r2SCAN run on Rb2LiCoCl6 (P-3m1, no. 164), neutral Va_Cl, periodic cell with 30 atoms finished: total spin moment per cell = 9 μB, largest local magnetic moment (spin contribution) = 2.833 μB
r2SCAN run on Ti3Zn2Ga (P4/mmm) finished: DOS within ~0.2 eV of E_F = 0.910 states/eV per atom
rVV10 run on InGaSTe (R3m, no. 160), 2D sheet, 1-layer slab (remark: doubtful) finished: valence band maximum below the vacuum level = 6.18 eV
rev-vdW-DF2 run on HfPt4Se10 (P-3m1, no. 164), neutral Va_Se (site 3 of 5), 45-atom cell, chemical potentials of the pure elements (remark: doubtful: it includes the strain energy of another functional's geometry) finished: ΔE_f = 1.84 eV
MACE-MPA-0 (machine-learned potential) run on Cu2HgSnSe3S (Cm) finished: formation energy from the elements = -0.29 eV per atom
DD-r²SCANH run on MgCdSSe (Cm), Na substituting for Mg (next to 1 S and 3 Se), 1 in 8 finished: computed largest energy gap near the Fermi level = 2.263 eV, computed gap between the highest occupied and lowest unoccupied levels = 0.000 eV, total spin moment per cell = 1 μB, largest local magnetic moment (spin contribution) = 0.314 μB
HSE06 run on MgO (Fm-3m), Cr substituting for Mg, 1 in 27 (remark: doubtful) finished: computed largest energy gap near the Fermi level = 2.899 eV [experimental value: undoped MgO (Fm-3m): band gap = 7.8 eV]
BEEF-vdW run on Ca2AgGa3Ge4 (C222), Sn substituting for Ga (4-fold site), 1 in 9 (remark: doubtful: it includes the strain energy of another functional's geometry) finished: energy of substitution = 0.35 eV
r²SCAN+D3(BJ)-ATM run on ZrSn4S4Se6 (P3m1, no. 156), Sb_Se (site 4 of 6), 1/18 substitution finished: energy of substitution = 1.88 eV
WC run on CaScCu2Ge2 (P-3m1, no. 164), neutral Va_Sc, periodic cell with 24 atoms finished: DOS within ~0.4 eV of E_F = 0.368 states/eV per atom
r2SCAN run on Mo2Ru3Co3 (P-6m2, no. 187), Mn_Mo (site 2 of 2), 1/6 substitution finished: unit-cell parameter a = 5.287 Å, lattice constant c = 4.142 Å, avg. dopant–NN distance (12 neighbors) = 2.589 Å, atomic volume change ΔΩ/Ω_0 = -1.499 %
AM05 run on Pt5PbSi (P4/mmm, no. 123), Bi_Si, 1/4 substitution finished: DOS within ~0.4 eV of E_F = 0.270 states/eV per atom
PBEsol run on MnAu5Cu (P4/mmm, no. 123), neutral Cu_Au (11-fold site), periodic cell with 28 atoms finished: mean outward NN displacement Δr around the defect = -0.046 Å, max. displacement of host atoms = 0.081 Å
LDA run on La6ZrO12 (R-3), neutral Cu interstitial, 38-atom cell finished: DOS within ~0.4 eV of E_F = 0.445 states/eV per atom, total spin moment per cell = 0.000 μB, largest local magnetic moment (spin contribution) = 0.000 μB
revTPSS run on Ta2AlC MAX phase (P63/mmc), neutral Al vacancy, 32-atom cell, from the pure elements (remark: doubtful: it includes the strain energy of another functional's geometry) finished: ΔE_f = 3.48 eV
r2SCAN run on Ga3Al5PAs7 (Pm, no. 6), neutral Va_As (site 7 of 7), 32-atom cell, chemical potentials of the pure elements (remark: doubtful: it includes the strain energy of another functional's geometry) finished: ΔE_f = 4.21 eV
PBEsol run on LaCu2F8 (I422), neutral Cu vacancy, 33-atom cell finished: mean outward NN displacement Δr around the defect = 0.286 Å, max. displacement of host atoms = 0.369 Å
r2SCAN run on CsLiCu2Br4 (I222) finished: formation energy from the elements = -1.22 eV per atom
r²SCAN-L run on CaPd4Ge2 (P4_2/mnm, no. 136) (remark: doubtful: it includes the strain energy of another functional's geometry) finished: formation energy from the elements = -0.62 eV per atom
r²SCAN+rVV10 run on BaTl2Cr2O8 (R-3m, no. 166), neutral Ba_i, 26-atom cell, chemical potentials of the pure elements finished: ΔE_f = -0.22 eV
LDA run on InSn2Sb3 (I4/mmm, no. 139), Te_Sb (next to 1 In and 5 Sn), 1/15 substitution (remark: doubtful: it includes the strain energy of another functional's geometry) finished: energy of substitution = -0.51 eV
r2SCAN run on MgZn3SSe3 (Cm), (010) surface, 6.0 Å film finished: surface formation energy = 0.47 J/m^2
HSE06 run on KIO3 (R3c), Rb substituting for K, 1 in 6 finished: computed largest energy gap near the Fermi level = 4.295 eV, computed gap between the highest occupied and lowest unoccupied levels = 4.295 eV [experimental value: undoped KIO3 (P1): optical gap = 4.02 eV (single crystal, 298 K, optical absorption edge)]
HSE06 run on (110) La8Ag2Al surface (C2/m, no. 12), film 4.9 angstroms in thickness finished: DOS within ~0.2 eV of E_F = 1.250 states/eV per atom